Formula & Space group & Case & experimental value & Theory & Result \\
\hline
Mn5Si3O12 & Ia-3d & - & a = 11.85 Å (diffraction) & AM05 & lattice constant a 11.777 Å \\
monoclinic BaSnS2 & P21/c & - & band gap = 2.4 eV (monoclinic) & SCAN & calculated energy gap 1.9 eV \\
zincblende SiC & - & - & formation enthalpy = -73.1 kJ/mol (give or take 0.033, at 298 K) & MS2 & formation energy per atom -0.2 eV/atom \\
orthorhombic MoBr3 & Pmmn & - & - & r²SCAN0 & calculated energy gap 4.4 eV \\
half-Heusler ZrCoSb & - & - & - & LDA & single-crystal elastic constant C33 311 GPa; single-crystal elastic constant C44 75.7 GPa; single-crystal elastic constant C66 75.7 GPa \\
PbCrO4 & P21/c & - & cohesive energy = 2519.2 kJ/mol (standard enthalpy of atomisation at 298 K) & r²SCAN & atomisation energy per atom 4.69 eV/atom \\
monoclinic K2CuIn3Se6 & C2/c & - & - & r²SCAN+D4 & calculated energy gap 1.1 eV \\
hexagonal SmPd2Al3 & P6/mmm & - & - & SCAN & P-wave velocity 5.53 km/s; transverse sound velocity vt 3.07 km/s; θD 391 K \\
FeSi-type OsSi & - & - & formation enthalpy = -65.2 kJ/mol (298 K) & BEEF-vdW, with its ensemble's spread & formation energy per atom -0.3 eV/atom \\
rocksalt AgCl & - & on the r2SCAN structure & band gap = 3.2 eV (298 K) & DD-RSH-CAM with spin-orbit coupling & calculated energy gap 3.6 eV \\
tetragonal Na2Ti2Sb2O & I4/mmm & - & Debye temperature = 209 K (calorimetric, low-temperature heat capacity fit) & LDA & P-wave velocity 4.09 km/s; transverse sound velocity vt 1.67 km/s; θD 193 K \\
monoclinic CuO & - & - & - & SCAN & calculated smallest direct band-gap energy Eg,dir 0.99 eV \\